First-principles data

Within HISS, Hg4As5P3 (P1) is found to have a volume of 25.3 A^3/atom.

Within HSE12+SOC, orthorhombic GaBaSi (Pmmm, #47) is found to have a volume of 26.7 A^3/atom.

trigonal Zr2S (P-3m1, #164) was studied in AM05, where its volume equals 19.7 A^3/atom.

Within r2SCAN+rVV10, trigonal TiSn2S2Se4 (P-3m1, #164) is found to have a volume of 24.0 A^3/atom.

monoclinic Y5P (C2/m, #12) was studied in HSE06 hybrid DFT, where its volume equals 31.3 A^3/atom.

Within PET-MAD-S 1.6 (machine-learned potential), Fr4Au4Se3S (Imm2) (remark: doubtful: it relaxed to a cell whose proportions differ from the given one's by over 8%) is found to have a volume of 38.2 A^3/atom.

Cd2ZnSe2Te (I-4m2) was studied in DFT-LDA, where its volume equals 26.8 A^3/atom.

Within r2SCAN meta-GGA, tetragonal CoZn3N (P4/mmm, #123) (uniaxial strain ∥ [001]: -2%) is found to have a volume of 12.4 A^3/atom.

monoclinic Au2Ca2AsP (C2/m, #12) was studied in DFT (PBEsol), where its volume equals 21.0 A^3/atom.

Within HISS, triclinic ordered Ba3.5Ca0.5Cd (P1, #1) is found to have a volume of 53.3 A^3/atom.

Within r2SCAN meta-GGA, rhombohedral Ga4BP4Sb (R3m, #160) (pressurized to 3 GPa) is found to have a volume of 19.4 A^3/atom.

Within PET-OMAD-S (machine-learned potential), rhombohedral Al2In2PAs3 (R3m, #160) is found to have a volume of 24.8 A^3/atom.

orthorhombic Pt5Ti (Cmmm, #65) was studied in HSE06 hybrid DFT, where its volume equals 15.0 A^3/atom.

rhombohedral MoLa6O12 (R-3, #148) (pressurized to 2 GPa) was studied in DFT (PBEsol), where its volume equals 15.4 A^3/atom.

Experiment gives InNaS2 (R-3m) a volume of 20.76 Å³/atom (diffraction). trigonal InNaS2 (P-3m1, #164) was studied in PET-MAD-S 1.6 (machine-learned potential), where its volume equals 21.2 A^3/atom.

Within r2SCAN meta-GGA, BaIn2 (Imma) (+1.5% biaxial strain in the (001) plane) is found to have a volume of 33.2 A^3/atom.